Calculated properties

Task: estimate the PBEsol result for Hf2ZnN in R-3m.
Answer: DOS near E$_F$ (about ±0.2 eV) 0.425 states/eV per atom, ⟨v$_F$⟩ 4.317 10⁵ m/s, isotropic shear modulus μ (Hill approximation) 87.06 GPa, polycrystalline Young's modulus (Hill) 219.6 GPa, single-crystal elastic constant C11 302.1 GPa and single-crystal elastic constant C12 67.01 GPa

Task: estimate the PBEsol result for orthorhombic CsGaP(100) in Immm (5.8 Å film) (remark: doubtful: the run may have ended in a false, metastable or unconverged electronic or spin state).
Answer: DOS near E$_F$ (about ±0.2 eV) 0.848 states/eV per atom

Task: estimate the PBEsol result for a neutral Sb vacancy (next to 2 Ga and 2 In) in InGa3AlSb5 in P1 (30-atom cell, from the pure elements) (remark: doubtful).
Answer: formation energy 2.13 eV

Task: estimate the PET-OMat-S (machine-learned potential) result for orthorhombic Au$_3$Al$_2$(100) in Pnma (6.0 Å film).
Answer: specific surface energy 0.86 J/m2

Q: What does rMS-RPBEl give for a (010) film of Ru2CuAl3 (about 12 Å thick ({110} on the underlying cubic axes), with W for the outermost Ru)?
A: The DOS near E$_F$ (about ±0.2 eV) is 0.421 states/eV per atom.

Task: estimate the HSE06 result for Pd2Au2Al in I4/mmm.
Answer: calculated bandgap energy 0.00 eV

Q: What does r2SCAN give for triclinic Cu$_2$Mo$_2$O$_7$ in P$\bar{1}$?
A: The lattice parameter a is 5.977 Å, the cell parameter along the b axis is 7.110 Å, the lattice parameter c is 7.365 Å, the ρ$_{calc}$ is 5.324 g cm⁻³, the average nearest-neighbor distance is 1.811 Å and the average distance between Mo and its 4 nearest neighbours is 1.842 Å.

Q: What does r²SCAN+D3(BJ) give for orthorhombic TaMoSe$_4$ in Pmma?
A: The ΔE$_f$ is -0.83 eV atom⁻¹.

Q: What does r²SCAN+D3(BJ) give for orthorhombic La$_4$HF$_3$Cl$_8$ in Imm2?
A: The cell volume per atom is 23.8 A^3/atom.

Task: estimate the PBEsol result for tetragonal V$_2$WSi$_2$ in P4/mbm (remark: without LO-TO splitting).
Answer: ω$_{max}$(Γ) 494 1/cm

Q: What does HSE06 give for an As substitutional on O (As$_{O}$) (1-fold site) in alpha-V$_2$O$_5$ (1 in 20) (remark: doubtful)?
A: The calculated largest energy gap near the Fermi level is 0.958 eV.
When undoped V2O5 (orthorhombic layered (Pmmn)) is measured, the optical gap is 2.38 eV (optical reflectance).

Q: What does HSE06 give for T-YNbO$_4$(101) (14.0 Å film)?
A: The E$_{vac}$ − E$_{VBM}$ is 6.61 eV.

Q: What does HSE06 give for a Fe substitutional on Co (FeCo) in trigonal Co$_2$AlSi$_2$ in P$\bar{3}$m1 (1 in 18)?
A: The DOS near E$_F$ (about ±0.4 eV) is 0.267 states/eV per atom.

Q: What does HSE06 give for rhombohedral NaYIn$_2$I$_6$ in R3?
A: The calculated largest energy gap near the Fermi level is 3.147 eV and the calculated HOMO-LUMO gap is 3.147 eV.

Task: estimate the HSE06 result for monoclinic ordered PbSe$_{0.5}$Te$_{0.5}$ in P2/m (remark: doubtful: the cells may differ in a second way, such as a distortion that only some of them made, so their differences needn't come from the stated change).
Answer: calculated largest energy gap near the Fermi level 0.832 eV
In the lab, PbSe0.5Te0.5 (alloy, Fm-3m) shows a band gap of 0.3 eV (300 K, optical gap).

Task: estimate the rigid-ion Morse (force field) result for tetragonal ZrGeO$_4$(110) in I4$_1$/amd (9.5 Å film).
Answer: specific surface energy 1.93 J/m2